Within DFT-HSE06, Al₂SiSe [I-42d] is found to have a calculated band gap of 1.77 eV.

LiRh₂Zn₃ intermetallic [Cmmm] was studied in r2SCAN+rVV10, where its bulk modulus equals 136 GPa.

Within DD-RSH-CAM with spin-orbit coupling, Sb₄Se₃S₃ [P2₁/m] is found to have a calculated band gap of 1.45 eV. As measured, Sb4Se3S3 (alloy, Pnma) has a band gap of 1.33 eV (nanostructure, optical absorption).

BaCuS3 [P21/c] was studied in r2SCANh, where its calculated least direct gap equals 1.50 eV, its calculated band gap with spin-orbit coupling equals 1.50 eV, its density equals 4.01 g/cm³ and its energy above competing phases equals 94 meV/atom.

A neutral vacancy on the Ca sublattice (VCa) in anti-Ruddlesden–Popper Ca₄Bi₂O (Ca-rich) was studied in DFT-r2SCAN, where its formation energy equals 3.10 eV.

Within r2SCAN, against HSE06's band edges, interstitial F in Hf3ZrO8 [P-1] is found to have a defect's donor level, below the conduction-band bottom of 3.85 eV, a defect's acceptor level, above the valence-band top of 1.66 eV and a defect's deepest level, from the nearer band edge of 1.66 eV.

Within DFT-PBEsol, a neutral Ni vacancy in Ni2VAl [Fm-3m] is found to have a change of the net moment by a vacancy of 0.00 μB.

Sc₂Si₂O₇ [P2₁/m] was studied in r2SCAN+rVV10, where its formation energy equals -3.43 eV/atom.

Interstitial Br in ilmenite-type ZnGeO3 [R-3] was studied in r2SCAN, against HSE06's band edges, where its defect's donor level, below the conduction-band bottom equals 0.71 eV, its defect's acceptor level, above the valence-band top equals 3.71 eV and its defect's deepest level, from the nearer band edge equals 1.54 eV.

Mg2ZnP2 [P3m1] was studied in the study of doping limits (r2SCAN, against HSE06's band edges), where its n-type doping limit below the conduction-band bottom equals 0.35 eV, its p-type doping limit above the valence-band top equals -0.04 eV and its lower doping limit equals -0.04 eV.

Within r2SCAN+rVV10, the (001) surface of Y₂ThN (yttrium thorium nitride) [Immm] is found to have a work function of 3.23 eV.

Within DFT-r2SCAN, Ca₇Sn₁₆NbO₃₂ (calcium tin niobium oxide) [Cm] (remark: the magnetic order is undecided) is found to have a net magnetic moment of 0.05 μB/atom.

Zr₅Sn₅O₁₄ (zirconium tin oxide) [P1] was studied in r2SCAN+U+rVV10, where its net magnetic moment equals 0.00 μB/atom.

Na4Sc3InSi8O24 [P2] was studied in DFT-r2SCAN, where its electronic permittivity by r2SCAN equals 2.93.

Within RPBE, the (0001) surface of Ti₄CH₃ [R-3m] is found to have an adsorption energy of whole N2 in RPBE of -3.28 eV.

Within DFT-HSE06, Mg3Se2S [Cmc21] is found to have a calculated band gap of 3.85 eV.

A Bi atom occupying a Zr lattice site (BiZr) in monoclinic ZrO₂ [P2₁/c] was studied in r2SCAN, against HSE06's band edges, where its defect's donor level, below the conduction-band bottom equals 3.24 eV, its defect's acceptor level, above the valence-band top equals 1.97 eV and its defect's deepest level, from the nearer band edge equals 1.97 eV.

The (010) surface of Mg₇Zn₁₆BeS₂₄ (magnesium zinc beryllium sulfide) [Pm] was studied in DFT-r2SCAN, where its surface energy equals 0.49 J/m2.

Ti₂CdC MAX phase was studied in DFT-PBEsol, where its formation energy equals -0.60 eV/atom.

Within DFT-r2SCAN, a Cl interstitial (Clᵢ) in Mn₃CoSi₄ (manganese cobalt silicide) [R3] (remark: with one Si atom pushed out of its site) is found to have a volume that one added Cl atom takes up of 25.0 Å³.

Within DFT-r2SCAN, ZrTaP [Pnma] is found to have a net magnetic moment of 0.00 μB/atom.

CaNb2O6 [Pbcn] was studied in DFT-HSE06, where its calculated band gap equals 5.47 eV.

Within DFT-r2SCAN, LiBaB₃S₆ [Cc] is found to have a bulk modulus of 23 GPa.

Within r2SCAN+rVV10, HfCu intermetallic [P4/nmm] (no spin) is found to have a bulk modulus of 140 GPa.